We ran PBEsol on Ca2NiPtGa in Imm2, No. 44 (under 6 GPa pressure) and found that its wavenumber of the lowest-lying optical phonon at the Brillouin zone centre (negative if imaginary) is 103.9 cm-1.
We ran PBEsol on AgInGeO4 in I-4, No. 82 and found that its calculated VBM–CBM gap is 0.40 eV.
We ran CHGNet 0.3.0 (machine-learned potential) on Fe2Al3Ga in C2, No. 5 (+0.5% (001) biaxial strain) and found that its wavenumber of the lowest-lying optical phonon at the Brillouin zone centre (negative if imaginary) is 58.48 cm-1.
We ran r²SCAN+D3(BJ) on CdP2 in Pna21, No. 33 (remark: without LO-TO splitting) and found that its highest phonon wavenumber at q = 0 (without LO–TO splitting) is 471 cm-1. In experiments on CdP2 (P43212), the highest zone-centre phonon is 465.7 cm⁻¹ (single crystal, infrared reflectance).
When Hg4Se3Te in R3m, No. 160 is calculated with Stillinger-Weber (force field) (remark: without LO-TO splitting), the highest phonon wavenumber at q = 0 (without LO–TO splitting) is 212 cm-1.
We ran PBEsol+D3(BJ) on Ca3S2Te in P-3m1, No. 164 and found that its wavenumber of the lowest-lying optical phonon at the Brillouin zone centre (negative if imaginary) is 103.3 cm-1.
We ran PBEsol on Au3AsTe4 in I-42m, No. 121 and found that its atomic volume is 30.0 Å^3/atom.
We ran MS1 on CaSc2ZrO6 in R-3, No. 148 and found that its ΔHf is -3.52 eV/atom.
When WRu4Al3 in I4/mmm, No. 139 is calculated with HSE06, the density of electronic states g(E) within roughly 0.2 eV on either side of the Fermi level is 0.203 states/eV per atom, the Hill-averaged shear modulus GH is 145.2 GPa, the E_VRH is 367.5 GPa, the stiffness matrix element C11 is 461.9 GPa, the stiffness matrix element C12 is 168.1 GPa and the stiffness matrix element C13 is 156.2 GPa.
We ran r²SCAN+D3(BJ)-ATM+SOC on VRh2Ag in Ama2, No. 40 and found that its ΔHf is -0.05 eV/atom.
We ran HISS on Mg4SnS3Se2 in Imm2, No. 44 and found that its calculated VBM–CBM gap is 1.53 eV.
When LaAgZnGa2 in I-4m2, No. 119 is calculated with PET-OMat-S (machine-learned potential), the Hill-averaged shear modulus GH is 35.53 GPa, the E_VRH is 91.26 GPa, the stiffness matrix element C11 is 115.6 GPa, the stiffness matrix element C12 is 37.05 GPa, the stiffness matrix element C13 is 57.09 GPa and the stiffness matrix element C33 is 101.1 GPa.
We ran HSE06 on Fe3Ir in Pm-3n, No. 223 and found that its density of electronic states g(E) within roughly 0.2 eV on either side of the Fermi level is 0.471 states/eV per atom, its spin polarization near the Fermi level is -54.90 % and its largest atomic spin magnetic moment is 3.297 μB.
We ran r²SCAN+D3(BJ) on GaPOSe3 in P1, No. 1 (remark: doubtful) and found that its me* is 0.93 mₑ.
We ran PET-OMAD-S (machine-learned potential) on PbLaNaSeTe2 in Cmcm and found that its wavenumber of the lowest-lying optical phonon at the Brillouin zone centre (negative if imaginary) is -25.60 cm-1.
We ran PBEsol on Y2HfO5 in Cmcm, No. 63 and found that its atomic volume is 15.3 Å^3/atom.
When ZrMoP in P-62m is calculated with PBEsol+SOC, the calculated VBM–CBM gap is 0.00 eV.
When Cd6Te5Se in Cm, No. 8 (+2.25% (010) biaxial strain) is calculated with HSE06, the calculated VBM–CBM gap is 1.14 eV.
We ran HSE06 on AlSiP in R3m, No. 160 (+0.75% (11-20) biaxial strain) and found that its calculated VBM–CBM gap is 1.71 eV.
When BeCd2ZnTe4 in R3m, No. 160 (+3% (0001) biaxial strain) is calculated with HSE06 (remark: without LO-TO splitting), the highest phonon wavenumber at q = 0 (without LO–TO splitting) is 472 cm-1.
When Y10PN in P2/m, No. 10 is calculated with r2SCAN (remark: without LO-TO splitting), the highest phonon wavenumber at q = 0 (without LO–TO splitting) is 389 cm-1.
We ran HSE06+BSE on Ba5Au2O8 in I4/mmm, No. 139 and found that its ground-state direct-exciton binding energy is 1.031 eV.
We ran r²SCAN+rVV10 on InAl2P3 in I-4m2, No. 119 and found that its calculated VBM–CBM gap is 1.83 eV.
We ran HSE06 on HfCo2ZnGe2 in P-3m1 (remark: doubtful: it includes the strain energy of another functional's geometry) and found that its ΔHf is -0.13 eV/atom.